Computed values

formula & symmetry & case & theory & result & lab value \\
\hline
rutile titanium dioxide (100) surface & - & 4.6-Å-thick slab & rSCAN & IP 8.46 eV & TiO2 (P42/mnm): ionisation energy 8 eV ((110) face) \\
TaNbMo2Al12 & Pmmm & neutral Al vacancy (site 3 of 6), 32-atom cell & PBEsol & average DOS within approximately ±0.4 eV of the Fermi level 0.303 states/eV per atom & - \\
HgZnSeSO8 & #6 & - & PBEsol & length of lattice vector a 4.857 Å; cell length b 6.367 Å; lattice constant c 4.886 Å & - \\
Ta3B4 & #71 & substitutional N impurity at the B site (N_B) (9-fold site), sublattice concentration 1/20 & PBEsol & average DOS within approximately ±0.4 eV of the Fermi level 0.272 states/eV per atom & - \\
SiO2 & - & (001) film, about 9 Å thick & MS2 & IP 8.26 eV & - \\
tungsten digermanide (100) surface & #139 & 6.7-Å-thick slab & PBEsol & electron work function 4.66 eV & - \\
IrCoGeSi (100) surface & #4 & 9.2-Å-thick slab & r2SCAN+rVV10 & average DOS within approximately ±0.2 eV of the Fermi level 0.689 states/eV per atom & - \\
HfZr2S6 & P-3m1 & neutral Zr-on-Hf antisite, 36-atom cell, from the pure elements & MACE-MPA-0+D3(BJ) (machine-learned potential) & E_f 0.20 eV & - \\